Crystal  Space group  System  experiment  Theory  Remark  Result
triclinic LaPd8In2  P-1  -  -  DFT-PBEsol  -  lattice constant a 4.140 Å; lattice constant b 6.481 Å; lattice constant c 7.489 Å
InGa3As2Sb2  C2  -  -  DFT-r2SCAN  -  calculated widest gap near the Fermi level 0.342 eV; calculated gap between filled and empty levels 0.342 eV
K3Pt2O4  Cmcm  neutral Pt vacancy (site 2 of 2), 36-atom cell, from the pure elements  -  DFT-r2SCAN  -  formation energy 2.3 eV
tetragonal CsKIn3  I4/mmm  -  -  DFT-PBEsol  -  elastic constant C44 4.11 GPa; highest zone-centre vibration of the computed cell 210.3 cm⁻¹; Poisson's ratio (Hill average) 0.291; longitudinal speed of sound in a polycrystal 2.590 km/s; transverse speed of sound in a polycrystal 1.407 km/s; elastic Debye temperature 139.9 K
(11-20) rhombohedral La2CuSi surface  R3m  film thickness 8.4 Å  -  HISS  doubtful: it includes the strain energy of another functional's geometry  surface energy 1.0 J/m²
alpha-nickel(II) molybdate  -  -  ordered moment = 1.62 μB (for Ni, 1.5 K, neutron powder diffraction)  MVS  -  largest spin moment on one atom 1.658 μB
Cd3SSe2  P63mc  neutral Cd vacancy (next to 4 Se), 48-atom cell, from the pure elements  -  r2SCAN+D3(BJ)-ATM  doubtful  formation energy 3.8 eV
cubic WMo2Cr  F-43m  point defect Sb_Cr, 1 in every 8 substituted  -  SCAN+rVV10  doubtful  net spin moment of the cell 1 μB; largest spin moment on one atom 0.631 μB
(100) tetragonal Fe8Zn surface  I4/mmm  film thickness 8.4 Å  -  DFT-HSE06  -  net magnetic moment 2.6 μB per atom
Sc4IrCu2Zn  R-3m  (10-10) surface, 4.0 Å film  -  DFT-r2SCAN  -  surface energy 1.6 J/m²
(100) tetragonal CsGdTe4 surface  P4/nbm  film thickness 13.5 Å  -  HISS  -  net magnetic moment 1.2 μB per atom
Ni2In3Bi  Fmm2  -  -  r2SCAN+rVV10  -  volume 19 Å³ per atom
In7GaSe7S  Pm  neutral Se vacancy (site 2 of 7), 32-atom cell, from the pure elements  -  DFT (LDA)  doubtful: it includes the strain energy of another functional's geometry  formation energy 2.5 eV
Nb5Mn4Ru  P4/mmm  -  -  WC  -  density of states within about 0.2 eV of the Fermi level 0.541 states/eV per atom
tetragonal Fr2MgH4  I4/mmm  -  -  DFT-r2SCAN  -  lattice constant a 4.349 Å; lattice constant c 15.23 Å
MgCd7Te8  I-42m  In substituting for Cd (site 3 of 3), 1 in 14  -  PET-OMat-S (machine-learned potential)  -  substitution energy 0.5 eV
Ti3Pd5  P4/mmm  -  a = 3.263, c = 11.436 Å (tetragonal tP8)  DFT-r2SCAN  -  lattice constant a 3.276 Å; lattice constant c 11.44 Å; density 9.135 g/cm³; mean distance to the nearest neighbour 2.661 Å; mean distance from Ti to its 14 nearest neighbours 2.901 Å
4H-silver monoiodide  P6_3mc  2D sheet, 2-layer  bulk AgI (phase not stated): band gap = 2.8 eV (298 K)  HISS  -  calculated band gap 3.3 eV
BaCuGa3  I4mm  neutral Cu vacancy, 25-atom cell  -  DFT-r2SCAN  -  density of states within about 0.4 eV of the Fermi level 0.413 states/eV per atom
Au2SnBi2  P21/m  (010) surface, 8.6 Å film  -  DFT-r2SCAN  -  work function 4.2 eV
MgPd14Sb  P4/mmm  Cd substituting for Pd (site 1 of 5), 1 in 28  -  DFT-HSE06  -  density of states within about 0.4 eV of the Fermi level 0.652 states/eV per atom
(10-10) rhombohedral Sc4RhAu2Ag surface  R-3m  film thickness 5.4 Å  -  DFT-r2SCAN  -  mean distance to the nearest neighbour 2.689 Å; distance between the film's outermost nuclei 4.207 Å; shortest distance between two atoms 2.503 Å
(11-20) hexagonal Ag3Al surface  P-6m2  film thickness 4.3 Å  -  DFT-HSE06  doubtful: it includes the strain energy of another functional's geometry  surface energy 1.0 J/m²
rock-salt stannous selenide  -  point defect Be_Sn, 1 in every 27 substituted  -  DFT-PBEsol  doubtful  substitution energy 0.8 eV